First-principles data

rhombohedral Zn$_4$CdSe$_5$ (space group R3m) (-0.75% (0001) biaxial strain) was studied in HSE06, where its calculated minimum direct band gap equals 1.882 eV, its total energy per atom referenced to zero strain equals 0.987 meV atom⁻¹ and its mean biaxial stress (tension positive) equals -0.879 GPa. When Cd0.2Zn0.8Se (alloy, zincblende, F-43m) is measured, the band gap is 2.37 eV (film, 300 K, spectroscopic ellipsometry).

double perovskite YBa$_2$SbO$_6$ (space group Fm-3m) was studied in HISS+SOC, where its calculated minimum direct band gap equals 7.089 eV.

Within LDA, cubic ZrRaO$_3$ (space group Pm-3m) is found to have a calculated minimum direct band gap of 3.251 eV.

Within HISS+SOC, rhombohedral Al$_4$Ga$_3$N$_7$ (space group R3m) is found to have a calculated minimum direct band gap of 4.841 eV.

MgMoN2 (space group P63/mmc) (+0.8% uniaxial strain along [11-20]) was studied in EV93, where its calculated minimum direct band gap equals 1.611 eV.

orthorhombic SnGa$_2$ZnN$_4$ (space group Pmm2) was studied in HSE12, where its calculated minimum direct band gap equals 1.521 eV.

ScGaAl2N4 (space group P-42m) (-4.5% uniaxial strain along [001]) was studied in HSE06, where its calculated minimum direct band gap equals 4.665 eV.

K2NaIrH6 (space group Fm-3m) (+1.6% biaxial strain in the (110) plane) was studied in HSE06, where its calculated minimum direct band gap equals 3.815 eV.